α-WC by PBEsol => C33 987.9 GPa, C44 320.6 GPa, Hill-averaged Poisson ratio 0.209, aggregate compressional wave velocity VP 7.151 km s⁻¹, transverse sound velocity vt of the polycrystalline aggregate 4.339 km s⁻¹, ΘD (elastic) 655.8 K [measured: C33 = 972 GPa (single crystal, ultrasonic pulse-echo), C44 = 328 GPa (single crystal), Poisson's ratio = 0.22 (298 K), longitudinal speed of sound = 7.18 km/s (ceramic, 98.5% dense, sound velocity measurement), transverse speed of sound = 3980 m/s, Debye temperature = 493 K (calorimetric)]
hexagonal WO3 (space group P6/mmm) by PBE => C33 559.2 GPa, C44 59.06 GPa